According to HISS, intermetallic RePt3 (I4/mmm, #139) (remark: without LO-TO splitting) has a highest Γ-point phonon frequency of 204 cm^-1.

At the DFT (PBEsol) level, intermetallic Ca2La4CoNi3 (Cm, #8) (+1% biaxial strain in the (001) plane) (remark: without LO-TO splitting) shows a highest Γ-point phonon frequency of 166 cm^-1.

According to PET-OMAD-S (machine-learned potential), TeO3 (tellurium trioxide) (R-3c, #167) (remark: without LO-TO splitting) has a highest Γ-point phonon frequency of 730 cm^-1.

At the PET-OMat-S (machine-learned potential) level, alpha-cadmium diphosphide (+1.2% biaxial strain in the (001) plane) (remark: without LO-TO splitting) shows a highest Γ-point phonon frequency of 444 cm^-1. As measured, unstrained CdP2 (P43212) has a highest zone-centre phonon of 465.7 cm⁻¹ (single crystal, infrared reflectance).

According to PET-MAD-S 1.6 (machine-learned potential), Au2MgSiS4 (Pmn2_1, #31) (remark: without LO-TO splitting) has a highest Γ-point phonon frequency of 517 cm^-1.

According to Stillinger-Weber (force field), Hg3Zn3S2Te4 (P3m1) (remark: without LO-TO splitting) has a highest Γ-point phonon frequency of 392 cm^-1.

At the hybrid DFT (HSE06) level, Hf3Rh (Fm-3m) (on the lattice of Nb3Rh) (remark: without LO-TO splitting) shows a highest Γ-point phonon frequency of 182 cm^-1.

At the SevenNet-l3i5 (machine-learned potential) level, CaPt3B (P4mm) (remark: without LO-TO splitting) shows a highest Γ-point phonon frequency of 619 cm^-1.

According to hybrid DFT (HSE06), SrZnSeO5 (C2/c, #15) (remark: without LO-TO splitting) has a highest Γ-point phonon frequency of 779 cm^-1.

At the DFT (PBEsol) level, rubidium lithium fluoride (RbLi2F3) (Immm, #71) (remark: without LO-TO splitting) shows a highest Γ-point phonon frequency of 461 cm^-1.

At the MACE-MPA-0 (machine-learned potential) level, intermetallic NbMn4Cd (F-43m, #216) (remark: without LO-TO splitting) shows a highest Γ-point phonon frequency of 207 cm^-1.

At the DFT (PBEsol) level, barium silver phosphide (BaAg2P2) (I4/mmm, #139) (remark: without LO-TO splitting) shows a highest Γ-point phonon frequency of 348 cm^-1.